Simulation summary

- Li2PdS2 (#71): PBE static dielectric constant 16.6
- 4H-silicon carbide, -0.8% isotropic strain within the (0001) plane: PBEsol static dielectric constant 10.5; vs experimental value: unstrained SiC (4H, P63mc): static permittivity 9.8 (300 K)
- dicesium trisulfide (#36), lattice parameters set to Cs2Se3 values: PBEsol static dielectric constant 8.2
- wurtzite zinc telluride (#186): PBE (remark: doubtful) static dielectric constant 11.6; vs experimental value: ZnTe (F-43m): static permittivity 9.92
- BiScSe2Te (#160): PBE+D3(BJ) (remark: doubtful) static dielectric constant 35.9
- O8Si3Ti (#12): PBE static dielectric constant 27.9
- YGaAlN3 (P3m1): PBE static dielectric constant 147.5
- Li3N (P6/mmm): LDA static dielectric constant 10.8; vs experimental value: static permittivity 10.5 (in the basal plane, infrared reflectivity)
- Ga4P3As (Amm2), at 1.5 GPa: r2SCAN static dielectric constant 11.6
- ringwoodite (magnesium orthosilicate): PBEsol static dielectric constant 7.8; vs experimental value: Mg2SiO4 (forsterite, orthorhombic, Pnma): static permittivity 6.2
- elpasolite dipotassium sodium hexafluoroaluminate: PBEsol static dielectric constant 7.1
- O4Sn3Zn (#107), ε_[001] = -1%, uniaxial: PBE+D3(BJ) static dielectric constant 16.8